compound; symmetry; system; method; average volume per atom [Å3/atom]; measured
LaHg₂; P6/mmm; -; DFT-PBE; 27; volume 25.83 Å³/atom (diffraction)
K₂NaNb₃S₉; P3m1; -; DFT-PBE; 24; -
Ge₃Si; P6̄m2; +1.5% uniaxial strain along [0001]; DFT (LDA); 22; -
La₂I₃Br₃; P6̄; -; DFT-PBEsol; 34; -
silicon(IV) oxide; I4₁/amd; -; SCAN; 9; SiO2 (P3221): volume 12.58 Å³/atom (298 K, diffraction)
Ba₂CaWS₆; I4/m; +3% biaxial strain in the (100) plane; DFT-PBEsol; 25; -
PdNiGe2; P21/m; -; PET-OMat-S (machine-learned potential); 15; -
InGa₃Al₂N₆; P3m1; -; DFT-PBEsol; 12; -